Simulation summary

When InGa3O6 (R-3) (R-3 order with 50% unlike pairs) is calculated with DFT-PBE, the calculated VBM–CBM gap is 2.10 eV. Experiment gives In0.5Ga1.5O3 (alloy, monoclinic beta-Ga2O3 type (dominant), C2/m) a band gap of 4.55 eV (film). When thortveitite-type Mg2As2O7 (C2/m) (+3% biaxial strain in the (010) plane, other dimensions held) is calculated with PBE0@PBE, the calculated direct band gap is 5.512 eV. When bismuth nickel oxide (R3c) (+1% biaxial strain in the (0001) plane) is calculated with DFT-PBEsol, the calculated VBM–CBM gap is 0.00 eV. In the lab, unstrained BiNiO3 (triclinic distorted perovskite, P-1) shows a band gap of 1.1 eV (powder, soft X-ray emission and absorption). We ran WC on AlScYN3 (P3m1) (+0.8% uniaxial strain along [1-100]) and found that its calculated direct band gap is 1.462 eV. When ZnSeO3 (Pbca) (+2.25% uniaxial strain along [100]) is calculated with DFT-PBEsol (remark: doubtful: the k-points may have missed a band edge, or a crossing of bands), the effective mass of electrons is 1.08 m₀. We ran CHGNet 0.3.0 (machine-learned potential) on CuCdZn4O6 (R3) and found that its lowest q = 0 optical phonon frequency ν_opt (minus sign if imaginary) is 67.78 1/cm. We ran DFT-PBEsol on B4N2AsP (P1) (+2% uniaxial strain along [001]) and found that its lattice parameter a is 3.260 Å, its b is 5.117 Å, its unit-cell edge length c is 5.618 Å, its mass per unit volume is 3.616 g cm⁻³, its mean nearest-neighbor separation is 1.622 Å and its minimum first-shell coordination distance d_min of P is 1.894 Å. When NiFeB2 (Amm2) is calculated with DFT-PBEsol, the magnetic moment per atom is 0.28 μB/atom. We ran DFT (r2SCAN) on Ga4Al2PAs5 (Cm) and found that its harmonic mean of the directional hole effective masses is 0.189 m₀. We ran DFT-PBE on a sheet of TiSnSe4 and found that its average DOS within approximately ±0.2 eV of the Fermi level is 0.215 states/eV per atom. When Mg2GeSnN4 (Pc) (-1% biaxial strain in the (001) plane) is calculated with DFT-PBEsol, the effective mass of electrons is 0.19 m₀. We ran SevenNet-0 (machine-learned potential) on Mo2CuCo (P4/mmm) and found that its enthalpy of formation is 0.08 eV atom⁻¹. When Al2Ti (Cmmm) (+0.75% uniaxial strain along [001]) is calculated with PET-OMat-S (machine-learned potential), the mean atomic volume is 16.0 Å³ per atom. Measurements on unstrained Al2Ti (Cmmm) find a volume of 16.09 Å³/atom (diffraction). When WCaBa2S6 (I4/m) (-3% biaxial strain in the (001) plane) is calculated with DFT-PBE, the total energy per atom referenced to zero strain is 14.00 meV/atom and the average in-plane stress (tensile positive) is -3.063 GPa. We ran DFT-PBEsol on Co2Ta (Fd-3m) (+1% biaxial strain in the (111) plane) and found that its mean atomic volume is 12.3 Å³ per atom. In experiments on unstrained Co2Ta (Fd-3m), the volume is 12.59 Å³/atom (diffraction). When NbTa2Si6 (C222) (+3% biaxial strain in the (001) plane, other dimensions held) is calculated with DFT (r2SCAN), the average DOS within approximately ±0.2 eV of the Fermi level is 0.327 states/eV per atom, the total energy per atom referenced to zero strain is 33.73 meV/atom and the average in-plane stress (tensile positive) is 11.62 GPa. We ran SevenNet-0 (machine-learned potential) on W2Ni (Fm-3m) (remark: doubtful: the cell is unstable against strain in DFT) and found that its C11 is 252.5 GPa, its C12 is 217.5 GPa and its C44 is -77.33 GPa. When δ-tungsten monocarbide (-0.5% biaxial strain in the (0001) plane) is calculated with DFT (r2SCAN), the average DOS within approximately ±0.2 eV of the Fermi level is 0.127 states/eV per atom, the total energy per atom referenced to zero strain is 1.525 meV/atom and the average in-plane stress (tensile positive) is -4.678 GPa. We ran DFT-PBEsol on anatase (titanium(IV) oxide) and found that its polycrystalline transverse sound velocity is 3.859 km/s and its θD from elastic constants is 576.0 K. In experiments on TiO2 (phase not stated), the Debye temperature is 782 K. In experiments on TiO2 (rutile, P42/mnm), the transverse speed of sound is 5.04 km/s (isotropic polycrystalline average). When a 2D slab of Ga2AlSb3Se9 is calculated with DFT (r2SCAN), the calculated direct band gap is 0.975 eV. When TaBiSe4 (P-6m2) (on the lattice of BiTaS4) is calculated with DFT (LDA), the average DOS within approximately ±0.2 eV of the Fermi level is 0.808 states/eV per atom. When ZrAlN2 (P-3m1) is calculated with PET-OMat-S (machine-learned potential), the enthalpy of formation is -1.19 eV atom⁻¹. When a 2D slab of hafnium(IV) sulfide (+0.75% biaxial strain in its plane) is calculated with DFT-PBE, the effective mass of electrons is 0.45 m₀. When alpha-molybdenum digermanide (+1% uniaxial strain along [001]) is calculated with SevenNet-0 (machine-learned potential), the mean atomic volume is 16.2 Å³ per atom. In experiments on unstrained MoGe2 (Pnma), the volume is 15.65 Å³/atom (diffraction).